Computed values

Calculations on WC-type MoC with rSCAN yield a volume of 10.3 Å³/atom. With hybrid DFT (HSE06), we obtain for ReAuGa2 (space group Pmma) a density of states within about 0.4 eV of the Fermi level of 0.296 states/eV per atom. Calculations on Zr2PtCo3Ge4 (space group P-4m2) with DFT (LDA) (remark: doubtful: it includes the strain energy of another functional's geometry) yield a formation energy of -0.63 eV/atom. With DFT-PBEsol, we obtain for Ti2Ir2SiGe (space group P-6m2) a volume of 14.4 Å³/atom. Calculations on Cr2Mn3Al (space group P4/mmm) with hybrid DFT (HSE06) yield a calculated band gap of 0.00 eV. Calculations on CrRu2Ga2 (space group I4/mmm) with MACE-MPA-0 (machine-learned potential) yield a bulk modulus of 186 GPa. Calculations on AgCuCdSnSe4 (space group I-4) with DFT (r2SCAN) yield a volume of 26.2 Å³/atom. Calculations on TiSeS (space group Imma) (1 + 1 superlattice) with DFT-PBEsol yield a volume of 19.8 Å³/atom. With vdW-DF, we obtain for ZrRu2Si2 (space group I4/mmm) (remark: doubtful: it includes the strain energy of another functional's geometry) a formation energy of -0.62 eV/atom. With PBEsol+SOC, we obtain for NdPt2Ge2 (space group I4/mmm) a net magnetic moment of 0.70 μB/atom. With MACE-MPA-0 (machine-learned potential), we obtain for SrFeCoP2 (space group I-4m2) a formation energy of -0.84 eV/atom. With BEEF-vdW, we obtain for Zn2InGaP2O2 (space group Pm) (1 + 1 superlattice) a density of states within about 0.4 eV of the Fermi level of 0.100 states/eV per atom. Calculations on Pd2B (space group I4/mcm) with DFT (r2SCAN) yield a volume of 11.7 Å³/atom. In the lab, Pd2B (Pnnm) shows a volume of 12.47 Å³/atom (diffraction). Calculations on NaTmSe2 (space group R-3m) with rMS-RPBEl yield a net magnetic moment of 0.49 μB/atom. With DFT (r2SCAN), we obtain for V3Cr3Au2 (space group R32) (1 + 1 superlattice) a density of states within about 0.4 eV of the Fermi level of 0.965 states/eV per atom, a spin polarisation near the Fermi level of 5.56 % and a largest spin moment on one atom of 0.699 μB. Calculations on ordered TiSi0.5Ge0.5 (space group Pmc21) (1 + 1 superlattice) with MACE-MPA-0 (machine-learned potential) yield an elastic Debye temperature of 512.1 K.